First-principles data

| formula | space group | case | method | remark | average volume per atom [Å^3/atom] | observed |
|---|---|---|---|---|---|---|
| Al4GeHfO10 | Amm2 | at 10 GPa | r2SCAN | - | 10 | - |
| BeGeHgTe<sub>4</sub> | #82 | - | PBEsol | - | 29 | - |
| BaMgSr<sub>2</sub>Te<sub>4</sub> | #10 | - | r2SCAN | - | 37 | - |
| CoFe<sub>5</sub> | #189 | - | HSE06 | - | 10 | - |
| GeNi<sub>5</sub> | #2 | - | PBEsol | - | 11 | - |
| AlInSb<sub>2</sub> | #115 | biaxially strained by -0.8% in the (001) plane | LAK | - | 34 | - |
| NbRuSi | #187 | biaxially strained by +2% in the (10-10) plane | r2SCAN | - | 15 | - |
| copper dialuminide (CuAl<sub>2</sub>) | #65 | - | PBEsol | - | 14 | CuAl2 (I4/mcm): volume 14.96 Å³/atom (diffraction) |
| CdTe<sub>3</sub>Zn<sub>2</sub> | #36 | - | PBEsol | - | 30 | - |
| GePtTi | #187 | - | r2SCAN | - | 15 | - |
| AuCa<sub>2</sub>Co<sub>3</sub> | #166 | - | PET-OMat-S (machine-learned potential) | - | 17 | - |
| Hf2GaAl3 | R-3m | - | optB88-vdW | - | 17 | - |
| CuSi | #221 | - | PBEsol | - | 13 | - |
| CuNa<sub>2</sub>S<sub>4</sub>Sb | #121 | - | PET-OMat-S (machine-learned potential) | - | 25 | - |
| Al2S3 | P3m1 | - | vdW-DF | - | 21 | - |
| PtTa | #63 | biaxially strained by -1.5% in the (010) plane | PET-OMAD-S (machine-learned potential) | - | 16 | - |
| Ra2LaSbO6 | R-3 | +0.75% uniaxial strain along [11-20] | PBEsol | - | 16 | - |
| Al<sub>5</sub>NP<sub>3</sub>Sb | #160 | - | BLYP | - | 21 | - |
| Ruddlesden-Popper Ba2SnO4 | I4/mmm | +1.6% biaxial strain in the (001) plane | optB88-vdW | - | 18 | unstrained Ba2SnO4 (I4/mmm): volume 16.17 Å³/atom (diffraction) |
| GdIr | #194 | - | HSE06 | - | 23 | - |
| Cs2AuI | Cmcm | - | HSE06 | doubtful: it relaxed to a cell whose proportions differ from the given one's by over 8% | 53 | - |
| Co<sub>2</sub>Ga<sub>2</sub>La | #139 | - | r2SCAN+rVV10 | - | 17 | - |
| AlIn<sub>3</sub>Ti<sub>6</sub>Zn<sub>2</sub> | #107 | - | r2SCAN+D3(BJ)+SOC | - | 17 | - |
| As<sub>3</sub>Ga<sub>2</sub>In | #156 | - | r2SCAN | - | 25 | - |